{"formula": "Al3B2Sb5", "sg": "I-4m2", "xc": "TASK", "calculated lowest direct band-gap energy E_dir [eV]": 0.666}
{"formula": "monoclinic C5H4I2OS2", "sg": "C2/c", "xc": "r²SCAN+D3(BJ)-ATM", "atomic volume [Å³ per atom]": 16}
{"formula": "trigonal RuCo2NiGe2", "sg": "P3m1", "xc": "DFT (LDA)", "magnetic moment [μB/atom]": 0.1}
{"formula": "monoclinic carbon tetrafluoride", "sg": "C2/c", "case": "P = 2 GPa", "xc": "HISS", "calculated lowest direct band-gap energy E_dir [eV]": 13.95}
{"formula": "monoclinic SnPtSSe3", "sg": "Cm", "xc": "PET-OMAD-S+D3(BJ) (machine-learned potential)", "remark": "doubtful: it relaxed to a cell whose proportions differ from the given one's by over 8%; without LO-TO splitting", "maximum zone-center phonon frequency (no LO-TO splitting) [1/cm]": 296}
{"formula": "Ba2ZnWO6", "sg": "Fm-3m", "case": "on the lattice of Sr2ZnWO6", "xc": "AM05", "electron band mass [m_0]": 1.41}
{"formula": "cubic TaRu3", "sg": "Pm-3m", "xc": "DFT-HSE06", "bulk elastic modulus [GPa]": 315}
{"formula": "covellite copper(II) sulfide", "xc": "DFT-r2SCAN", "atomic volume [Å³ per atom]": 17, "measured": "volume 17.01 Å³/atom (diffraction)"}
{"formula": "tetragonal AgTlTe2", "sg": "I-42d", "case": "cell parameters taken from AgInTe2", "xc": "DFT-r2SCAN", "modulus of rigidity (Hill average) [GPa]": 11.82, "isotropic Young's modulus in the Voigt–Reuss–Hill (VRH) scheme [GPa]": 32.61, "elastic stiffness coefficient c11 [GPa]": 54.47, "elastic stiffness coefficient c12 [GPa]": 40.53, "elastic stiffness coefficient c13 [GPa]": 40.75, "elastic stiffness coefficient c33 [GPa]": 52.79}
{"formula": "rhombohedral FeIr2Zn", "sg": "R-3m", "case": "tetrahedral spin order", "xc": "DFT-HSE06", "remark": "doubtful", "density of states N(E) averaged over approximately E_F ± 0.4 eV [states/eV per atom]": 0.413, "energy relative to the FM-initialized state [meV per Fe atom]": 127.6}
{"formula": "rhombohedral HfTaC2", "sg": "R-3m", "case": "(10-10) biaxial strain, ε = -1%", "xc": "DFT-PBEsol", "atomic volume [Å³ per atom]": 11}
{"formula": "tetragonal V4Mn5", "sg": "I4/mmm", "case": "sheared by +4.5% between the [001] and [100] axes", "xc": "DFT-PBEsol", "density of states N(E) averaged over approximately E_F ± 0.2 eV [states/eV per atom]": 0.971, "strain energy [meV atom⁻¹]": 6.706, "shear stress component [GPa]": 4.222}
{"formula": "tetragonal Ba7Sb3N2", "sg": "I4/mmm", "case": "P = 3 GPa", "xc": "SG4", "density of states N(E) averaged over approximately E_F ± 0.4 eV [states/eV per atom]": 0.450}
{"formula": "hexagonal LaFe2Pb", "sg": "P63/mmc", "xc": "DFT-PBEsol", "formation energy from the elements [eV per atom]": 0.1}
{"formula": "tetragonal TaW6Ti", "sg": "P4/mmm", "xc": "rev-vdW-DF2", "atomic volume [Å³ per atom]": 16}
{"formula": "trigonal Mo2V2S3Te5", "sg": "P3m1", "xc": "rVV10", "atomic volume [Å³ per atom]": 23}